Simulation summary

Sc2ZnSnO6 (P-6m2), 2 GPa
functional: PBEsol
volume: 11.8 Å³ per atom

TaNi3Cu3Ga (Pmmm), ε_[100] = -1.6%, uniaxial
functional: PBE
volume: 12.6 Å³ per atom

Li2HfMoO6 (R3), -1.6% biaxial strain in the (0001) plane
functional: PBEsol
volume: 10.8 Å³ per atom

Ru3RhCo2Al6 (Cm)
functional: TPSS
volume: 12.7 Å³ per atom

In5GaAs6 (P-4m2)
functional: LDA
volume: 26.4 Å³ per atom

SnSiO4 (C2)
functional: LDA
volume: 17.2 Å³ per atom

ordered Ta0.5Nb0.5P (P-6)
functional: PBEsol
volume: 17.6 Å³ per atom

CaFCl (P4/nmm), +0.75% biaxial strain in the (001) plane
functional: LDA
volume: 15.9 Å³ per atom
lab value: unstrained CaFCl (P4/nmm): volume = 17.23 Å³/atom (diffraction)